DFT-PBE gives trigonal ordered Hg₂SnS₂.₅Te₀.₅ (P3m1) (under an applied pressure of 0.5 GPa) a density of states within about 0.4 eV of the Fermi level of 0.261 states/eV per atom.
DFT-PBEsol gives orthorhombic NbTa₂VO₈ (Cmm2) a density of states within about 0.4 eV of the Fermi level of 0.406 states/eV per atom, a spin polarisation near the Fermi level of 28.85 % and a largest spin moment on one atom of 1.977 μB.
DFT (LDA) gives monoclinic SnVSe₄ (P2/m) (uniaxial [010] strain of -3%) a density of states within about 0.4 eV of the Fermi level of 0.566 states/eV per atom and a largest spin moment on one atom of 0.802 μB.
DFT-PBE gives Hf3ZrNb2N6 (P3m1) (+1.2% biaxial strain in the (0001) plane) a density of states within about 0.4 eV of the Fermi level of 0.397 states/eV per atom and a mean in-plane stress, positive in tension of 4.832 GPa.
LAK predicts that orthorhombic VTiW₂Se₈ (Cmm2) has a density of states within about 0.4 eV of the Fermi level of 0.553 states/eV per atom.
DFT-PBEsol predicts that PdNi5Al6 (C2/m) (-1.5% biaxial strain in the (010) plane) has a density of states within about 0.4 eV of the Fermi level of 0.407 states/eV per atom, an energy relative to the unstrained cell of 2.514 meV/atom and a mean in-plane stress, positive in tension of -2.224 GPa.
DFT-PBEsol gives orthorhombic SnWS₄ (Imma) a density of states within about 0.4 eV of the Fermi level of 0.384 states/eV per atom, a shear modulus (Hill average) of 24.90 GPa and a Young's modulus (Hill average) of 59.86 GPa.
DFT-r2SCAN gives hexagonal Al₃Ti₂C₄ (P6₃/mmc) a density of states within about 0.4 eV of the Fermi level of 0.152 states/eV per atom.
DFT-PBE predicts that a sheet of CuO (on the lattice of SnO) has a density of states within about 0.4 eV of the Fermi level of 0.445 states/eV per atom.
DFT (LDA) gives rhombohedral CrTiN₂ (R-3m) a density of states within about 0.4 eV of the Fermi level of 0.546 states/eV per atom, a spin polarisation near the Fermi level of 12.98 % and a largest spin moment on one atom of 2.009 μB.
r2SCAN+rVV10 predicts that rhombohedral NiCo (R-3m) has a density of states within about 0.4 eV of the Fermi level of 0.974 states/eV per atom, a spin polarisation near the Fermi level of -75.59 % and a largest spin moment on one atom of 1.884 μB. Experiment gives NiCo (alloy, Fm-3m) an ordered moment of 1.8 μB (for Co, neutron diffuse scattering).
DFT-PBEsol gives monoclinic VSiC₂ (Pm) a density of states within about 0.4 eV of the Fermi level of 0.523 states/eV per atom, a spin polarisation near the Fermi level of 9.01 % and a largest spin moment on one atom of 0.373 μB.
DFT-r2SCAN predicts that cubic Fe (P4₁32) has a density of states within about 0.4 eV of the Fermi level of 0.682 states/eV per atom, a spin polarisation near the Fermi level of -52.17 % and a largest spin moment on one atom of 2.770 μB. In experiments on Fe (fcc, Fm-3m), the ordered moment is 0.7 μB (for Fe, metastable fcc phase).
DFT-r2SCAN gives tetragonal WTaO₄ (I4₁md) a density of states within about 0.4 eV of the Fermi level of 0.300 states/eV per atom.
LAK predicts that trigonal ZrHf₅N₆ (P-3m1) has a density of states within about 0.4 eV of the Fermi level of 0.307 states/eV per atom.
DFT-r2SCAN gives monoclinic Ge₅C₇ (Cm) (-1.5% (010) biaxial strain) a density of states within about 0.4 eV of the Fermi level of 0.128 states/eV per atom, an energy relative to the unstrained cell of 1.773 meV/atom and a mean in-plane stress, positive in tension of -2.373 GPa.